Calculations on a Br atom occupying a P lattice site (site 2 of 2) in CdP2 (Pna21, orthorhombic) (1 in 16) with PBEsol yield a computed widest gap in the density of states around EF of 1.159 eV and a computed gap between the highest occupied and lowest unoccupied levels of 1.159 eV. In the lab, undoped CdP2 (P43212) shows a band gap of 2.06 eV (single crystal, 300 K). Calculations on Ge7S2SeTe4 (Cm) with HSE06 yield a computed widest gap in the density of states around EF of 0.343 eV and a computed gap between the highest occupied and lowest unoccupied levels of 0.343 eV. Calculations on a Zr atom occupying a Lu lattice site (site 2 of 2) in Lu2ZnO4 (C2/m, monoclinic) (1 in 8) with HSE12 yield a computed widest gap in the density of states around EF of 2.629 eV, a computed gap between the highest occupied and lowest unoccupied levels of 1.244 eV, a total magnetic moment per cell of 1 μB and a maximum spin magnetic moment on a single atom of 0.070 μB. With HISS, we obtain for Ba substituting for Cs in Cs2Li2HfSe4 (C222) (1 in 8) a computed widest gap in the density of states around EF of 3.035 eV, a computed gap between the highest occupied and lowest unoccupied levels of 0.600 eV, a total magnetic moment per cell of 1 μB and a maximum spin magnetic moment on a single atom of 0.173 μB.